Calculations on neutral Al on the Y site (Al_Y) (next to 5 Ag, 3 Al and 6 Y) in Y₃Ag₂Al (P3̄m1, trigonal) (36-atom cell, from the pure elements) with DFT-r2SCAN yield a formation energy of 0.7 eV. With DFT-PBEsol, we obtain for BaAgBi (P6̄m2, hexagonal) (remark: doubtful) a density of states within about 0.4 eV of the Fermi energy of 0.268 states/eV per atom. Calculations on a neutral Cl vacancy (Vac_Cl) (next to 2 Mg and 1 V) in MgV₂Cl₆ (C2/m, monoclinic) (27-atom cell) with r²SCAN+D3(BJ) (remark: not the ground state) yield a M_tot per cell of 19 Bohr magnetons and a largest local spin magnetic moment μ_spin of 2.826 Bohr magnetons. With DFT-r2SCAN, we obtain for a Zn atom occupying an Al lattice site (Zn_Al) (site 1 of 2) in Ba₂AlTaO₆ (R3̄m, rhombohedral) (1 in 4) a lattice parameter a of 5.797 angstrom, a unit-cell parameter c of 28.46 angstrom, an average distance from the impurity site to the 6 nearest atoms of 2.087 angstrom and a change in average atomic volume of 2.638 %. Calculations on SrV₂O₆ (C2/m, monoclinic) with DFT-r2SCAN yield an atomic volume of 13 Å³/atom. Experiment gives SrV2O6 (Pnma) a volume of 12.49 Å³/atom (diffraction). With DFT-r2SCAN, we obtain for Cr15Sb (Cm) (middle pair) (remark: doubtful: the cell, or its vacuum, may be too small for this result) a pair interaction energy (negative = attractive) of -0.237 eV. With DFT-r2SCAN, we obtain for LaYTa₂O₈ (C2, monoclinic) a harmonic mean of the directional hole effective masses of 1.982 m0, a Voigt–Reuss–Hill shear modulus of 68.36 GPa, a modulus of elasticity (Hill average) of 178.2 GPa, an enthalpy of mixing ΔH_mix from the C2/c end members YTaO₄ and LaTaO₄ of 13.22 meV/atom, a Poisson's ratio νH in the Hill approximation of 0.303 and a vL (polycrystal) of 5.643 km s⁻¹. With DFT-r2SCAN, we obtain for TiTaNbRu3 (P4mm) an enthalpy of formation of -0.5 eV atom⁻¹. Calculations on a Ga atom occupying a Cu lattice site (Ga_Cu) in a sheet of Cu₂CrSe₄ (1 in 8) with DFT-r2SCAN yield an electron affinity of 5.2 eV. Calculations on Mg6MnFeO8 (P4/mmm) with OFR2 yield a density of states within about 0.4 eV of the Fermi energy of 0.201 states/eV per atom, a spin polarization near the Fermi level of 95.43 % and a largest local spin magnetic moment μ_spin of 4.341 Bohr magnetons. With r²SCAN+SOC, we obtain for a (010) slab of GaAl₂P₂Sb (Cm, monoclinic) (4.0 Å film) a computed band-gap energy of 2.2 eV. Calculations on a neutral S vacancy (site 4 of 4) in Zr2TiS4Se2 (Cm) (36-atom cell) with HSE06+D3(BJ) yield a computed E_gap (HOMO-LUMO) of 0.590 eV, a M_tot per cell of 2 Bohr magnetons and a largest local spin magnetic moment μ_spin of 0.707 Bohr magnetons. Calculations on Y₂Rh₂Zn (Immm, orthorhombic) with HISS yield a density of states within about 0.2 eV of the Fermi energy of 0.396 states/eV per atom. With r²SCAN+SOC, we obtain for a Cd atom occupying a Sn lattice site (Cd_Sn) in PdAuSn₄ (P4/mmm, tetragonal) (12.5% Cd) a density of states within about 0.4 eV of the Fermi energy of 0.367 states/eV per atom. With DFT-r2SCAN, we obtain for Ti₂Ni₂Al (P4/mbm, tetragonal) an enthalpy of formation of -0.5 eV atom⁻¹. With DFT-HSE06, we obtain for AgCu₈ (C2/m, monoclinic) an atomic volume of 13 Å³/atom. Calculations on Ta₂NbWIr (Fmm2, orthorhombic) with DFT-HSE06 yield a computed band-gap energy of 0.0 eV. With DFT-r2SCAN, we obtain for Nb₈RuIr₃Co₁₂ (R3̄m, rhombohedral) an enthalpy of formation of -0.1 eV atom⁻¹. With DFT-HSE06, we obtain for a neutral Hf vacancy (V_Hf) in Sc₃Hf₃MnBi₂ (P6̄2m, hexagonal) (27-atom cell) a density of states within about 0.4 eV of the Fermi energy of 0.458 states/eV per atom, a spin polarization near the Fermi level of 32.01 %, a M_tot per cell of 4.094 Bohr magnetons and a largest local spin magnetic moment μ_spin of 3.425 Bohr magnetons. With DFT-r2SCAN, we obtain for neutral vanadium on the Ag site in Ag₃VSe₄ (P4̄3m, cubic) (32-atom cell, from the pure elements) a formation energy of -1.1 eV. Calculations on a (010) slab of Sr₂LuNbO₆ (P2₁/c, monoclinic) (5.8 Å film) with DFT-HSE06 yield an electron affinity of 1.4 eV. With rev-vdW-DF2+SOC, we obtain for a (110) slab of Pd₃NiCu₂ (P4/mmm, tetragonal) (6.2 Å film) a total magnetic moment per atom of 0.3 μB per atom. With DFT-r2SCAN, we obtain for Cu₃Ru₃Ir₂ (P3̄m1, trigonal) a density of states within about 0.4 eV of the Fermi energy of 0.803 states/eV per atom. With PET-MAD-S 1.6 (machine-learned potential), we obtain for a (001) slab of KAt (Fm3̄m, cubic) (14.4 Å film) a surface energy per unit area of 0.1 J/m2.